1. CZTS [I-4]: BEEF-vdW (remark: doubtful: the gap is so narrow that the bands may be crossed or inverted) theoretical smallest direct gap 0.145 eV
2. Ba2FeF6 [I4/mmm], antiferromagnetic order between adjacent (110) planes: PBEsol largest spin moment on one atom 3.453 μB, energy relative to the ferromagnetic start -81.19 meV per Fe atom [expt.: Ba2FeF6 (I4/mmm): ordered moment 3.46 μB (for Fe, 4.2 K)]
3. perovskite potassium tantalate: HSE06 lattice constant a 3.988 Å, density 7.018 g/cm³, mean distance to the nearest neighbour 2.159 Å, shortest distance from Ta to its first shell of neighbours 1.994 Å, longest distance from Ta to its first shell of neighbours 1.994 Å [expt.: a = 3.989 Å (cubic perovskite), density 7.022 g/cm³ (cubic perovskite, calculated from crystal structure)]
4. ordered Ta0.5Nb0.5W0.5Mo0.5 [P4/nmm]: LAK density of states within about 0.4 eV of the Fermi level 0.745 states/eV per atom
5. Ti2Te3 [R-3]: PBEsol+SOC density of states within about 0.2 eV of the Fermi level 0.681 states/eV per atom
6. KSmSe2 [R-3m], +1% uniaxial strain along [11-20]: PBEsol density of states within about 0.2 eV of the Fermi level 2.274 states/eV per atom, mean Fermi velocity 0.511 10⁵ m/s, spin polarisation near the Fermi level 99.98 %, largest spin moment on one atom 5.207 μB, energy relative to the unstrained cell 0.294 meV/atom, uniaxial stress, positive in tension 0.403 GPa
7. G-phase MnAl12: OFR2 volume 15.6 Å³ per atom
8. Mo6Al7 [R-3m]: optB88-vdW density of states within about 0.4 eV of the Fermi level 0.574 states/eV per atom
9. Cs4RhO4 [C2/m]: PBEsol volume 23.8 Å³ per atom
10. Hf2RuPt [Pmmm]: r²SCAN energy of formation -0.90 eV per atom
11. MgPb3Se2Te2 [R3m], biaxially strained by -1% in the (10-10) plane: GFN1-xTB (tight binding) volume 26.0 Å³ per atom
12. C7H8N4Te [P21]: HISS (remark: doubtful: the k-points may have missed a band edge, or a crossing of bands) mean electron mass 4.95 electron masses
13. ordered In0.25Ga0.5Al0.25P [I-4]: HSE06 volume 21.6 Å³ per atom
14. CdHgS2 [R3m], +1.5% biaxial strain in the (10-10) plane: Stillinger-Weber (force field) energy relative to the unstrained cell 4.136 meV/atom, mean in-plane stress, positive in tension 1.745 GPa
15. CFN [Pmmn]: optB88-vdW hole mass (harmonic mean over directions) 2.522 m_e
16. VCo2Ga [P4/mmm], P4/mmm order with 33% unlike pairs: BEEF-vdW (remark: doubtful: it includes the strain energy of another functional's geometry) energy relative to the Fm-3m order 71.03 meV/atom
17. Y2Hf3N4 [P-3m1]: HSE06 density of states within about 0.2 eV of the Fermi level 0.206 states/eV per atom
18. Ca2VCrF10 [P-1], P = 6 GPa: HSE03 theoretical band gap 3.33 eV
19. TiZr2N [Immm]: MACE-MPA-0 (machine-learned potential) bulk modulus 131 GPa
20. Ga4CO4 [Cmc2_1]: SevenNet-l3i5 (machine-learned potential) bulk modulus 104 GPa
21. Ir2CoPdSi2 [P3m1]: PBEsol volume 12.9 Å³ per atom
22. In3P2Sb [I4/mmm], at 2 GPa: r²SCAN+SOC volume 22.8 Å³ per atom
23. Co4AgSn5 [P4/mmm]: PET-OMat-S (machine-learned potential) lowest optical phonon at the zone centre (negative if imaginary) -30.77 cm⁻¹
24. Sr2SnH8 [C2/m]: PET-MAD-S 1.6+D3(BJ) (machine-learned potential) volume 14.5 Å³ per atom